Calculated properties

compound  space group  system  observed  method  cell volume per atom [Å³ per atom]
B11 ZrAg  P4/nmm  at 6 GPa  ZrAg (P4/nmm) at ambient pressure: volume 19.85 Å³/atom (diffraction)  MEAM (force field)  19.0